{"formula": "cubic BaTiO3", "sg": "Pm-3m", "xc": "GW (G0W0@PBE)", "calculated band gap [eV]": 3.06, "measured": "band gap 3.41 eV (thermal gap from high-temperature equilibrium conductivity (above 600 C), conductivity minimum vs PO2)"}
{"formula": "MnFe", "sg": "P4/mmm", "case": "under biaxial strain of -3% in the (100) plane", "xc": "PBE", "remark": "doubtful", "density of states within about 0.2 eV of the Fermi level [states/eV per atom]": 1.510, "mean Fermi velocity [10⁵ m/s]": 3.199, "energy relative to the unstrained cell [meV/atom]": 38.60, "mean in-plane stress, positive in tension [GPa]": -20.63}
{"formula": "NiCu4", "sg": "R-3m", "xc": "MACE-MPA-0 (machine-learned potential)", "formation energy [eV per atom]": 0.00}
{"formula": "SiO2", "sg": "C2", "xc": "PBEsol", "calculated smallest direct gap [eV]": 5.701, "measured": "SiO2 (P42/mnm): optical gap 8.75 eV (single crystal, 290 K, optical absorption threshold)"}
{"formula": "SnGeSb2Te5", "sg": "Cm", "case": "+2% (010) biaxial strain, out-of-plane dimension fixed", "xc": "PET-OMat-S (machine-learned potential)", "energy relative to the unstrained cell [meV/atom]": 4.548, "mean in-plane stress, positive in tension [GPa]": 0.993}
{"formula": "ordered SnS1.5Se0.5", "sg": "Cm", "case": "under biaxial strain of +1.5% in the (100) plane", "xc": "HSE06@PBE", "calculated band gap [eV]": 1.57}
{"formula": "CoNi3Si8", "sg": "Pm-3m", "case": "+1.6% biaxial strain in the (110) plane", "xc": "MS2", "remark": "doubtful", "density of states within about 0.4 eV of the Fermi level [states/eV per atom]": 0.166}
{"formula": "ordered Sn0.5Si0.5O2", "sg": "P2", "xc": "PBEsol", "calculated band gap [eV]": 2.65}
{"formula": "ordered Sn0.25Si0.75O2", "sg": "Cmmm", "case": "shear strain of +2.25% between the [010] and [001] directions", "xc": "r2SCAN", "mean distance to the nearest neighbour [Å]": 1.798, "shortest distance from O to its first shell of neighbours [Å]": 1.761, "longest distance from O to its first shell of neighbours [Å]": 2.174}
{"formula": "WFe2B4", "sg": "Immm", "xc": "PBEsol", "net magnetic moment [μB per atom]": 0.18}
{"formula": "MnTe", "case": "ultrathin sheet", "xc": "PBEsol", "work function [eV]": 4.19}
{"formula": "TiRuIrAl", "sg": "P4mm", "xc": "PBE", "remark": "without LO-TO splitting", "highest zone-center phonon frequency [cm⁻¹]": 401}
{"formula": "MnAs2O6", "sg": "P-31m", "xc": "LAK", "net magnetic moment [μB per atom]": 0.56}
{"formula": "CdZnSnO4", "sg": "Imma", "case": "under biaxial strain of -0.8% in the (010) plane", "xc": "PBEsol", "lattice constant a [Å]": 6.122, "lattice constant b [Å]": 6.457, "lattice constant c [Å]": 8.997, "density [g/cm³]": 6.733, "mean distance to the nearest neighbour [Å]": 2.047, "shortest distance from O to its first shell of neighbours [Å]": 1.970}
{"formula": "Ga2AlAs3", "sg": "C222", "xc": "SevenNet-0 (machine-learned potential)", "formation energy [eV per atom]": -0.40}
{"formula": "CuPt-ordered In0.5Ga0.5As", "sg": "R3m", "xc": "r2SCAN", "remark": "doubtful: the gap is so narrow that the bands may be crossed or inverted", "calculated band gap [eV]": 0.12, "measured": "In0.5Ga0.5As (alloy, F-43m): band gap 0.72 eV (polycrystal, 300 K, direct, n = 5e16 to 2.5e18 cm-3, photoconductivity)"}
{"formula": "RuIrPtNi", "sg": "Pmmm", "xc": "PBEsol", "density [g/cm³]": 17.08, "mean distance to the nearest neighbour [Å]": 2.652, "lattice constant a [Å]": 3.741, "lattice constant b [Å]": 3.759, "lattice constant c [Å]": 3.782, "mean distance from the Ir site to its 12 nearest neighbours [Å]": 2.659}
{"formula": "InAlN2", "sg": "R-3m", "case": "+0.5% biaxial strain in the (0001) plane", "xc": "HSE06@PBE", "calculated smallest direct gap [eV]": 3.462, "measured": "Al0.5In0.5N (alloy, wurtzite, P63mc): optical gap 2.56 eV (film, sputtered on sapphire, degenerate n-type 10^20-10^21 cm-3, Burstein-Moss shifted)"}
{"formula": "VRuO4", "sg": "Cmmm", "case": "in the NbRuO4 lattice", "xc": "r2SCAN", "net magnetic moment [μB per atom]": 0.49}
{"formula": "anatase (TiO2)", "case": "+2% (001) biaxial strain, out-of-plane dimension fixed", "xc": "r2SCAN+D3(BJ)", "static dielectric constant": 94.7, "measured": "unstrained TiO2 (anatase, I41/amd): static permittivity 31"}
{"formula": "AuSn2Sb2", "sg": "Aea2", "case": "under biaxial strain of -1% in the (001) plane", "xc": "SevenNet-0 (machine-learned potential)", "volume [Å³ per atom]": 26.7}
{"formula": "RuAl2", "sg": "I4/mmm", "case": "-1% biaxial strain in the (001) plane", "xc": "optB88-vdW", "lowest optical phonon at the zone centre (negative if imaginary) [cm⁻¹]": 245.2}
{"formula": "InGaO3", "sg": "Cm", "case": "+2% [010] uniaxial strain", "xc": "PBE", "lattice constant a [Å]": 12.76, "lattice constant b [Å]": 3.341, "lattice constant c [Å]": 6.136, "density [g/cm³]": 6.023, "mean distance to the nearest neighbour [Å]": 1.964, "shortest distance from O to its first shell of neighbours [Å]": 1.894}
{"formula": "InGaAl4As6", "sg": "C222", "case": "under biaxial strain of +1.2% in the (001) plane", "xc": "r2SCAN", "mean electron effective mass [electron masses]": 0.11}